crystal & space group & system & theory & remark & result & observed \\
\hline
HgZnSeTe & R3m & - & Stillinger-Weber (force field) & - & single-crystal elastic constant C44 20.18 GPa; Poisson's ratio (Voigt–Reuss–Hill average) 0.328; isotropic aggregate VP 3.413 km s⁻¹; polycrystalline transverse sound velocity 1.726 km s⁻¹; elastic Debye temperature θD 189.2 K & - \\
FeRh2In & No. 123 & - & SCAN+rVV10 & - & net magnetic moment μ 1.12 μ_B/atom & - \\
LiIBr2 & No. 166 & - & PBEsol+D3 & without LO-TO splitting & top zone-centre optical mode 281 cm⁻¹ & - \\
wurtzite MgTe & No. 186 & -4.5% strain along the [11-20] axis, no transverse cell relaxation & HSE & - & computed energy gap 3.33 eV & unstrained MgTe (β, wurtzite, P63mc): band gap 3.49 eV (direct) \\
ZnHg2Te3 & No. 36 & with the lattice vectors of CdHg2Te3 & r²SCAN & - & average distance from each atom to its closest neighbor 2.778 Å; avg. NN distance at the Zn site (4 neighbors) 2.719 Å & - \\
CdSnZn2Te4 & No. 40 & - & AM05 & doubtful: it includes the strain energy of another functional's geometry & ΔHf -0.17 eV per atom & - \\
SrYMg4Pt2 & No. 38 & +2% strain along the [100] axis, no transverse cell relaxation & r²SCAN+SOC & - & computed energy gap 0.00 eV & - \\
SrAg2Sn3 & P6/mmm & - & HSE & doubtful: it includes the strain energy of another functional's geometry & ΔHf -0.23 eV per atom & - \\
SrCrO2 & No. 123 & with the lattice vectors of SrCuO2 & v2-sregTM & - & average DOS within approximately ±0.2 eV of the Fermi level 0.651 states/eV per atom; Fermi velocity averaged over the Fermi surface 2.372 10⁵ m/s; spin polarization P close to the Fermi level 75.28 %; largest single-site spin moment (m_max) 2.698 μB & - \\
C4HP5 & P21/c & - & PBEsol+D3(BJ) & doubtful: a missing or small moment may come from starting with too little spin, or none & computed energy gap 0.00 eV & - \\
Hg4ZnSeTe4 & No. 160 & - & GGA-PBEsol & - & ΔHf -0.19 eV per atom & - \\
Rh4AuCd3 & No. 123 & - & r²SCAN & - & V/N 16.3 Å^3/atom & - \\
Sr2PdLi & No. 123 & - & PET-MAD-S 1.6 (machine-learned potential) & - & ΔHf -0.30 eV per atom & - \\
Pb3ZrTiSnO9 & Cm & -1.5% biaxial strain in the (010) plane & PET-OMAD-S (machine-learned potential) & - & V/N 13.3 Å^3/atom & - \\
Sr2Cu2CdGe3 & No. 38 & - & GGA-PBEsol & - & average DOS within approximately ±0.2 eV of the Fermi level 0.496 states/eV per atom & - \\
anti-ThCr2Si2-type Dy2BiO2 & - & - & WC & - & average DOS within approximately ±0.2 eV of the Fermi level 5.589 states/eV per atom; spin polarization P close to the Fermi level -97.88 %; largest single-site spin moment (m_max) 4.802 μB & - \\
SiN & No. 58 & under 8 GPa pressure & GGA-PBEsol & - & hole effective mass mh* harmonically averaged over directions 0.461 m_e; shear modulus (VRH average) 82.32 GPa; E_VRH 199.6 GPa; Poisson's ratio (Voigt–Reuss–Hill average) 0.212; isotropic aggregate VP 8.713 km s⁻¹ & - \\
MgMn3SeSTe2 & No. 8 & - & HSE & - & V/N 28.4 Å^3/atom & - \\
Cd4SSe2Te & No. 121 & - & SCAN0 & - & computed min. direct gap 2.376 eV & - \\
CSe2 & No. 136 & - & GLLB-SC & doubtful & hole effective mass mh* harmonically averaged over directions 1.871 m_e & - \\
MnAu3Mg & No. 11 & - & r²SCAN & - & V/N 17.0 Å^3/atom & - \\
Zr2TiMg3 & No. 123 & - & GGA-PBEsol & - & single-crystal elastic constant C33 81.92 GPa; single-crystal elastic constant C44 67.27 GPa; Poisson's ratio (Voigt–Reuss–Hill average) 0.324 & - \\
C4H8N2O4 & No. 12 & strained +2.4% in shear between [100] and [010] & GLLB-SC & - & computed energy gap 5.14 eV & - \\
C18H10Br2N2O4 & P21/c & at 0.5 GPa & r²SCAN+rVV10 & - & V/N 10.5 Å^3/atom & C18H10Br2N2O4 (P21/c) at ambient pressure: volume 11.87 Å³/atom (293 K, diffraction) \\
MgCd2SnO4 & No. 44 & - & HSE & - & computed energy gap 0.54 eV & - \\
Pt2Al3 & No. 194 & under 3 GPa pressure & HSE & - & computed energy gap 0.00 eV & - \\
Cs2SiF6 & Fm-3m & - & LDA & - & computed energy gap 7.06 eV & - \\
Nb2WMo4 & Fmm2 & at 2 GPa & MS-PBEl & - & average DOS within approximately ±0.2 eV of the Fermi level 0.534 states/eV per atom & - \\
GaS & R-3m & - & rev-vdW-DF2 & - & electron effective mass m* 0.18 m_e & - \\
CoNi2Ga & P4/mmm & - & vdW-DF-C09 & - & net magnetic moment μ 0.45 μ_B/atom & - \\
Na2IrF6 & No. 162 & under 10 GPa pressure & r²SCAN+rVV10 & doubtful: the run may have ended in a false, metastable or unconverged electronic or spin state & computed energy gap 0.00 eV & - \\
NbW3S3Se5 & No. 156 & (0001)-plane biaxial strain: +2% & GFN1-xTB (tight binding) & doubtful: it relaxed to a cell whose proportions differ from the given one's by over 8% & computed energy gap 0.00 eV & - \\